crystal, symmetry, expt., theory, calculated bandgap energy [eV]
monoclinic magnesium bisulfate, "P2_1/c, #14", -, HSE06+D3, 8.13
orthorhombic barium metaniobate, "Amm2, #38", "BaNb2O6 (C2221): band gap 3.77 eV (powder, diffuse reflectance)", DFT-HSE06, 3.60
rhombohedral LiCaH3, "R-3c, #167", -, DFT-HSE06, 3.49
monoclinic nickel(III) oxide hydroxide, "P2_1/c, #14", "NiO(OH) (phase not stated): optical gap 1.75 eV (approximate, n-type, charged electrode material, optical absorption)", r2SCAN+U, 0.00
K3Ni4Co2Te6, Immm, -, DFT-r2SCAN, 0.00
NaHSO4, Cc, -, DFT-HSE06, 7.82
orthorhombic NbFeAs, "Pnma, #62", -, DFT-PBE, 0.00
cubic Cs2SiCl6, "Fm-3m, #225", -, r2SCAN+rVV10, 3.71
orthorhombic Cs2Au2ICl5, "Pmm2, #25", -, DFT-HSE06, 0.62
TlGeBr3, R3m, -, r2SCAN+rVV10, 0.97
trigonal Ca2H3Br, "P-3m1, #164", -, DFT-HSE06, 2.56
Li2FeSiO4, Pmn21, -, r2SCAN+U, 3.08
orthorhombic LiCaIr, "Pnma, #62", -, DFT-r2SCAN, 0.00
FeBr2·2H2O, C2/m, -, r2SCAN+rVV10, 1.13
Ra2AcSbO6, C2/m, -, DFT-HSE06, 5.10
rhombohedral CuGeBr3, "R-3c, #167", -, vdW-DF-cx, 1.48
LiScPtSn, F-43m, -, DFT-HSE06, 1.11
ThTc2Ru2B4, P42, -, DFT-PBEsol, 0.00
Li4BiS2Cl3, R-3m, -, r2SCAN+D4, 2.22
rhombohedral KNb(BO3)2, "R-3m, #166", -, DFT-HSE06, 3.80
1T-Li2MnO2, -, -, DFT-HSE06, 4.35
CsCu3Cd2S4, I-4m2, -, DFT-HSE06, 1.45
La2TaN3S, P4/nmm, -, DFT-PBE, 0.46
K2PdTeO5, Imma, -, DFT-r2SCAN, 0.83